compound  space group  theory  result  experiment
CdBaSb$_{2}$(410)  Pnma, No. 62  r²SCAN+rVV10  surface energy per unit area 0.57 J m-2  -
SnMo6S8  R-3  r2SCAN meta-GGA  atomic volume 18.9 Å³ per atom  volume 18.43 Å³/atom (diffraction)
L12 SnPt$_{3}$(111)  Pm$\bar{3}$m, No. 221  RPA, on RPBE's structures  hydrogen adsorption energy in the random phase approximation -0.71 eV; ΔE$_{ads}$ of CO at the RPA level -1.29 eV; RPA adsorption energy of H relative to that of CO 0.58 eV  -
Au$_{2}$CuBa$_{3}$  Pnma, No. 62  r²SCAN+rVV10  shear elastic modulus 12 GPa; E-modulus 32 GPa  -